According to DFT-PBE, orthorhombic HfZrTi2O8 (C222, no. 21) (+1% biaxial strain in the (100) plane) (remark: doubtful) has a reciprocal of the direction-averaged inverse hole effective mass of 2.967 m0.

According to DFT-PBE, CrFeO3 (R3c) has a ΔHf of -1.63 eV/atom.

According to DFT (LDA), cubic manganese disulfide (Pa-3, no. 205) (no spin) has a ΔE vs. FM start of 147.7 meV per Mn atom.

At the SevenNet-l3i5 (machine-learned potential) level, trigonal CdZn5SeTe5 (P3m1, no. 156) shows a B0 of 42 GPa.

According to HSE06@PBE, rhombohedral Al3GaO6 (R3, no. 146) has a calculated band-gap energy of 6.68 eV. Measurements on Al3GaO6 (alloy, R-3c) find a band gap of 7.88 eV (film, XPS energy-loss onset).

At the DFT-PBEsol level, rhombohedral Ru2PdNi2Si10 (R3m, no. 160) shows a volume per atom of 14.3 A^3/atom.

At the DFT-PBEsol level, tetragonal GeHf3O8 (P-4m2, no. 115) shows a ΔHf of -2.91 eV/atom.

According to DFT (LDA), MgSiP2 (Pna21) has a volume per atom of 20.5 A^3/atom. As measured, MgSiP2 (I-42d) has a volume of 20.65 Å³/atom (diffraction).

According to MACE-MPA-0 (machine-learned potential), L10 CoPt (P4/mmm) has a volume per atom of 13.5 A^3/atom. As measured, it has a volume of 13.34 Å³/atom (diffraction).

According to DFT-r2SCAN, orthorhombic GeScBiTe4 (Cmme, no. 67) has a ΔHf of -0.48 eV/atom.

At the PET-OMat-S (machine-learned potential) level, orthorhombic Au4PbSnP4 (Amm2, no. 38) shows a ΔHf of -0.16 eV/atom.

According to LDA+SOC, a sheet of HfTiSe4 (remark: doubtful) has a density of states within about 0.2 eV of the Fermi energy of 0.164 states/eV per atom.

At the DFT-PBE level, sulvanite copper tantalum sulfide shows an electron band mass of 1.28 m0.

At the DFT-PBE level, rhombohedral Pb2Si3C3Sn2 (R3m, no. 160) shows a ΔHf of 0.65 eV/atom.

At the DFT-PBEsol level, tetragonal Ge2ZrSiO6 (P4/mmm, no. 123) shows an electron band mass of 0.21 m0.

According to PBE+D3(BJ), hexagonal AlBP2 (P-6m2, no. 187) (remark: doubtful) has an arithmetic mean of the Voigt and Reuss shear moduli of 24.28 GPa, a VRH-averaged elastic modulus E of 63.52 GPa, a second-order elastic constant C11 of 232.5 GPa, a second-order elastic constant C12 of 145.9 GPa, a second-order elastic constant C13 of 2.01 GPa and a second-order elastic constant C33 of 25.21 GPa.